Computed values

r2SCAN0 run on monoclinic AgHg2InS4 (No. 8) finished: calculated band gap = 1.49 eV
r²SCAN run on Fe4Co4N (I4/mmm), +1.2% shear strain between [110] and [001] finished: calculated band gap = 0.00 eV
AM05 run on Sr3GeO5 (P-43m) finished: calculated band gap = 2.42 eV
HSE run on hexagonal Ti3C2Si (No. 194), sheared by +0.75% between the [11-20] and [0001] axes finished: calculated band gap = 0.00 eV [experiment: unstrained Ti3C2Si (P63/mmc): band gap = 0 eV (a metal, no gap)]
HSE06+D3(BJ) run on triclinic C16H14IN3Se2 (No. 1) finished: calculated band gap = 3.31 eV
HSE run on Ti5Al11 (P4mm) finished: calculated band gap = 0.00 eV
LDA run on tetragonal CaRuC (No. 129), at 4.5 GPa finished: calculated band gap = 0.00 eV
HSE run on monoclinic Pb3GeO8 (No. 3), -3% biaxial strain parallel to (001) finished: calculated band gap = 0.67 eV
HSE run on rhombohedral CaScSeS (No. 160) finished: calculated band gap = 0.00 eV
HSE run on V3CdN2 (P63/mmc) finished: calculated band gap = 0.00 eV
SOGGA run on Ag2GeS3 (Cc) finished: calculated band gap = 0.29 eV [experiment: Ag2GeS3 (Cmc21): optical gap = 2.04 eV (extrapolated as for an indirect gap, at an unstated temperature, by diffuse reflectance, on a polycrystalline sample)]
HSE run on hexagonal TiCu3Al2 (No. 194) finished: calculated band gap = 0.00 eV
HSE run on monoclinic Na5HF4 (No. 12), +1% biaxial strain parallel to (010) finished: calculated band gap = 5.52 eV
HISS+SOC run on trigonal Ti3TaCd2C2 (No. 156), with the lattice vectors of Ti3TaIn2C2 finished: calculated band gap = 0.00 eV
HISS run on TaNb2Cr2N5 (Imm2), at 10 GPa finished: calculated band gap = 0.00 eV
HSE run on IrSbTe (P213), -1% biaxial strain in the (111) plane finished: calculated band gap = 1.17 eV
GGA-PBEsol run on tetragonal V5Ru4Pt (No. 123) finished: calculated band gap = 0.00 eV
MN12-SX run on orthorhombic C5H6IN3O2 (No. 19), at 1 GPa finished: calculated band gap = 2.51 eV [experiment: C5H6IN3O2 (P212121) at ambient pressure: optical gap = 2.53 eV (UV-Vis transmission cutoff)]
GGA-PBEsol run on cubic SrSnO3 (No. 221), under biaxial strain of +3% in the (111) plane, other dimensions fixed (remark: doubtful: two programs disagree under PBEsol) finished: calculated band gap = 0.65 eV [experiment: SrSnO3 (Pnma): optical gap = 3.88 eV (298 K, direct allowed transition, undoped, UV-visible absorption)]
rev-vdW-DF2 run on ZrNbSnS6 (P3m1) finished: calculated band gap = 0.00 eV
r2SCANh run on orthorhombic ordered SnSe0.5Te0.5 (No. 31), +1.6% uniaxial strain parallel to [100] finished: calculated band gap = 1.02 eV
LDA run on rhombohedral Cu3Se2 (No. 155), with the lattice vectors of Pd3Se2 finished: calculated band gap = 0.00 eV
LDA run on tetragonal Mo5Ge3 (No. 140), sheared by +2.25% between the [100] and [001] axes finished: calculated band gap = 0.00 eV [experiment: unstrained Mo5Ge3 (I4/mcm): band gap = 0 eV (metallic, no gap)]
PBEsol+SOC run on trigonal CrVMoN3 (No. 156) (remark: doubtful) finished: calculated band gap = 0.00 eV
HSE run on RbIr3O6 (C2/m) finished: calculated band gap = 0.00 eV
GLLB-SC run on ZnGa2SeTe3 (P1), P1 order with 50% unlike pairs finished: calculated band gap = 1.75 eV
GGA-PBEsol run on orthorhombic Y2NiPdAs2 (No. 26), +1.6% strain along the [010] axis, no transverse cell relaxation finished: calculated band gap = 0.00 eV
r²SCAN run on orthorhombic W4Ir2PtAg (No. 25), under biaxial strain of +1% in the (001) plane, other dimensions fixed finished: calculated band gap = 0.00 eV
LDA+U run on rhombohedral Sr3Bi2O8 (No. 166) finished: calculated band gap = 1.32 eV
HSE06+D3(BJ) run on ZrNbMo2S8 (P-6m2) finished: calculated band gap = 0.00 eV
PBEsol+SOC run on Ni3Zn3Ga2 (Pmmm) finished: calculated band gap = 0.00 eV
optB88-vdW run on tetragonal AgCu2BiF8 (No. 82), -2.4% uniaxial strain parallel to [110] finished: calculated band gap = 0.00 eV